Benchmark for C6N12O16 (P21/c)

### Volume
| source | value | notes |
|---|---|---|
| experiment | 12.14 Å³/atom | 298 K, diffraction |
| PET-OMAD-S+D3(BJ) (machine-learned potential) | 12.18 Å³/atom | calculated |
| r2SCAN+D3(BJ)-ATM | 11.78 Å³/atom | calculated |
| HSE06+D3 | 12.02 Å³/atom | calculated |
| r2SCAN+D3(BJ) | 11.69 Å³/atom | calculated |
| rVV10 | 11.63 Å³/atom | calculated |